crystal & symmetry & case & functional & remark & result & measured \\
\hline
Pd3Si4 & C2/m & (001)-plane biaxial strain: +2% & DFT-r2SCAN & - & longest Si–X distance (X = first-shell neighbor) 2.782 angstrom; out-of-plane strain ε_⊥ for the (001) orientation -1.991 % & - \\
Cr5Ir & P4/mmm & (100)-plane biaxial strain: -3% & PBEsol+DMFT & - & calculated band gap 0.00 eV & - \\
Mg3Y4Co2 & P2/m & -0.75% uniaxial strain parallel to [100] & DFT-HSE06 & - & average DOS within approximately ±0.2 eV of the Fermi level 0.561 states/eV per atom & - \\
Ti5TaCo6 & Cmmm & - & DFT-r2SCAN & - & average DOS within approximately ±0.4 eV of the Fermi level 0.685 states/eV per atom; near-E_F spin polarization 68.31 %; maximum atom-resolved spin moment 1.419 Bohr magnetons & - \\
CeCoSb2 & P4/nmm & - & MS1 & - & total magnetic moment per atom 0.37 μB per atom & - \\
TiV5W2 & I4/mmm & - & RPA@r²SCAN & - & formation energy 0.02 eV per atom & - \\
Au2InGaTe4 & I-42m & - & AM05 & - & average DOS within approximately ±0.2 eV of the Fermi level 0.073 states/eV per atom & - \\
Cu3SiTe4 & I-42m & - & PBEsol+D3(BJ) & doubtful: it includes the strain energy of another functional's geometry & formation energy 0.05 eV per atom & - \\
IrMn2Al3 & P4/mmm & - & PBEsol+SOC & - & average DOS within approximately ±0.2 eV of the Fermi level 0.674 states/eV per atom; maximum atom-resolved spin moment 1.779 Bohr magnetons; largest orbital moment magnitude on any atom 0.041 Bohr magnetons & - \\
Pd6CuAuIn2 & P-1 & +1.6% biaxial strain in the (001) plane & PET-OMat-S (machine-learned potential) & - & cell volume per atom 16.5 Å^3/atom & - \\
Zr2RuGe2 & P4/mbm & +1% uniaxial strain along [110] & HSEsol & - & cell volume per atom 17.0 Å^3/atom & - \\
β-KrF2 & P42/mnm & at a pressure of 4 GPa & HSE06+D3 & without LO-TO splitting & highest-frequency Γ mode without LO–TO splitting 562 cm-1 & - \\
RbNbO3 & R3m & - & r²SCAN+D3(BJ)-ATM & - & formation energy -2.73 eV per atom & - \\
rocksalt TlCl & Fm-3m & - & DFT-PBEsol & - & cell volume per atom 31.7 Å^3/atom & TlCl (Pm-3m): volume = 29.68 Å³/atom (diffraction) \\
Pt7Ge4 & Imm2 & at the lattice parameters of Ni7Ge4 & DFT-r2SCAN & - & mean nearest-neighbour (NN) spacing 2.357 angstrom; average distance from the Pt site to the atoms in its nearest-neighbour shell 2.614 angstrom & - \\
Cu2CoAl3 & P4/mmm & - & DFT-PBEsol & - & total magnetic moment per atom 0.06 μB per atom & - \\
CoAgAu5 & R3m & - & SevenNet-0 (machine-learned potential) & - & cell volume per atom 17.2 Å^3/atom & - \\
Sc4IrNi2Zn & R-3m & - & MACE-MPA-0 (machine-learned potential) & - & lowest optical phonon frequency at Γ (imaginary shown as negative) 82.15 cm-1 & - \\
MgScIr4 & F-43m & - & optB88-vdW & - & formation energy -0.50 eV per atom & - \\
In2AlP3 & Cm & - & DFT-PBEsol & - & average distance from the P site to the atoms in its nearest-neighbour shell 2.482 angstrom & - \\
monoclinic ScOF & P21/c & +2% biaxial strain in the (001) plane, other dimensions held & optB86b-vdW & - & calculated band gap 4.35 eV & - \\
Ta5Al & C2/m & - & r²SCAN+SOC & - & average DOS within approximately ±0.2 eV of the Fermi level 0.775 states/eV per atom & - \\
V3CAs & Cmcm & - & DFT-PBEsol & - & cell volume per atom 11.7 Å^3/atom & volume = 12.21 Å³/atom (diffraction) \\
PbMnCdF6 & P312 & - & WC & - & total magnetic moment per atom 0.56 μB per atom & - \\